## dicesium trisulfide (Cs2S3) (space group Cmc21), (100)-oriented surface, 7.6 Å thick film
PBE results
ionization potential: 3.84 eV

## PtNiSi2 (space group Pmc21), (010) surface, 11.7 Å film
PBEsol results
remark: doubtful: it includes the strain energy of another functional's geometry
surface energy: 2.43 J/m2

## ordered Ag2S0.5Se0.5 (space group Amm2), Sb incorporated on the S sublattice, substitution level 1/4
PBE+D3(BJ) results
remark: doubtful
net spin moment of the cell: 0.086 μB
largest spin moment on one atom: 0.028 μB

## NaCuZn2H6 (space group Fm-3m)
PET-OMat-S (machine-learned potential) results
volume: 9.3 Å³/atom

## ordered Cd0.2Zn0.8S (space group R3m)
MACE-MPA-0 (machine-learned potential) results
remark: without LO-TO splitting
highest zone-center phonon: 320 cm-1

## ordered Na0.75Li0.25H (space group Pm-3m)
r²SCAN results
density: 1.323 g/cm³
mean distance to the nearest neighbour: 2.324 Å
lattice constant a: 4.647 Å
mean distance from Na to its 6 nearest neighbours: 2.324 Å
mean distance from Li to its 6 nearest neighbours: 2.324 Å

## Al2Cu (space group P-3m1), Sn incorporated on the Al sublattice, in-plane biaxial strain of +2%, (0001) orientation (pseudocubic {111}), 1-in-18 substitution
PBEsol results
lattice constant a: 2.889 Å
lattice constant c: 6.110 Å
mean distance from the doped site to its 12 nearest neighbours: 2.869 Å
change in volume per atom: 0.337 %

## B2AsSb (space group R3m)
PBEsol results
volume: 15.8 Å³/atom

## zinc-blende aluminum arsenide (space group F-43m)
r2SCAN+D3(BJ) results
calculated widest gap near the Fermi level: 1.812 eV
calculated gap between filled and empty levels: 1.812 eV
measured: band gap 2.13 eV (indirect)

## YAl3N4 (space group C2/m)
PBE results
formation energy: -1.14 eV/atom

## Al2GaP2As(010) surface (space group Imm2), 7.9 Å thick film
PBE0@PBE results
calculated smallest direct gap: 3.110 eV

## Hf2SSe2Te (space group P3m1), As incorporated on the Te sublattice, substitution level 1/4
PBE+D3(BJ) results
substitution energy: 0.93 eV

## Sc3YGaN5 (space group Cmcm)
PBEsol results
remark: doubtful: the cell and its end members may not have kept one structure
energy of mixing from Sc3Ga2N5 and Sc3Y2N5 in the I4/mmm structure: 59.96 meV/atom

## WC-type tantalum nitride(11-20) surface, 8.8 Å thick film
PW91 results
remark: doubtful: it includes the strain energy of another functional's geometry
surface energy: 3.30 J/m2

## 3R-molybdenum diselenide, sheet, thickness of 2 layers
rev-vdW-DF2 results
remark: doubtful
ionization potential: 5.30 eV

## ordered Ga0.75Al0.25As(11-20) surface (space group P3m1), 10.0 Å thick film
HSE06@PBE results
electron affinity: 3.63 eV

## HfTiTa2Si8 (space group Cm)
optB88-vdW results
remark: doubtful: it includes the strain energy of another functional's geometry
formation energy: -0.31 eV/atom

## ordered Ta0.5Nb0.5N (space group Imm2)
LDA results
lowest optical phonon at the zone centre (negative if imaginary): 239.7 cm⁻¹

## tantalum digermanide (TaGe2) (space group P6222), (0001)-oriented surface, 6.7 Å thick film
r²SCAN results
remark: doubtful: it includes the strain energy of another functional's geometry
surface energy: 1.90 J/m2

## ordered AlSe0.75S0.25 (space group P3m1), Fe incorporated on the Al sublattice (site 2 of 4), substitution level 1/16
PBE+D3(BJ) results
lattice constant a: 3.702 Å
lattice constant c: 15.81 Å
mean distance from the doped site to its 4 nearest neighbours: 2.387 Å
change in volume per atom: -1.225 %

## titanium monosilicide (TiSi) (space group Cmmm), neutral Si-site vacancy, 32-atom supercell
r²SCAN results
density of states within about 0.4 eV of the Fermi level: 0.619 states/eV per atom

## M'-YTaO4 (space group P2/c), (010) surface, 10.8 Å film
LDA results
calculated smallest direct gap: 4.098 eV
measured: bulk YTaO4 (C2/c): optical gap 5.0 eV (single crystal, absorption edge from Tauc plots of polarized transmittance)

## zirconium cobalt hydride (ZrCoH3) (space group Cmcm)
r2SCAN+rVV10 results
magnetic moment: 0.28 μB/atom

## PbSnSSe(11-20) surface (space group R3m), 8.5 Å thick film
HSE06 results
calculated smallest direct gap: 1.702 eV

## ordered Mg0.5Hg0.5S(110) surface (space group P4/mmm), 13.6 Å thick film
PBE results
mean distance to the nearest neighbour: 2.651 Å
distance between the film's outermost nuclei: 11.25 Å
shortest distance between two atoms: 2.516 Å

## hexagonal tungsten disulfide, Ga incorporated on the W sublattice, (0001)-oriented, in-plane biaxial strain of +4.5%, 1 of 8 sites doped
PBE+D3(BJ) results
remark: doubtful
net spin moment of the cell: 0.125 μB
largest spin moment on one atom: 0.022 μB

## copper indium oxide (CuInO2) (space group C2/m), Cd incorporated on the Cu sublattice, (11-20)-oriented, in-plane biaxial strain of +0.75%, 1 of 9 sites doped
PBEsol results
substitution energy: -0.06 eV

## NiCu4 (space group C2/m)
EAM (force field) results
bulk modulus: 147 GPa

## Ge2Sn3SiN8 (space group Pm)
PBE results
remark: doubtful: it includes the strain energy of another functional's geometry
formation energy: 0.11 eV/atom

## boron nitride (BN) (space group P-6m2), C incorporated on the N sublattice (site 1 of 2), x_C = 5.56%
r2SCAN+rVV10 results
net spin moment of the cell: 1 μB
largest spin moment on one atom: 0.228 μB

## Hf3AsPS3 (space group P-6)
PBEsol results
density of states within about 0.4 eV of the Fermi level: 0.191 states/eV per atom
highest zone-centre vibration of the computed cell: 396.4 cm⁻¹

## BaZn2As2, (101) film, approximately 12 Å thick, indexed in the unit cell of the ordered structure
r²SCAN results
electron affinity: 3.92 eV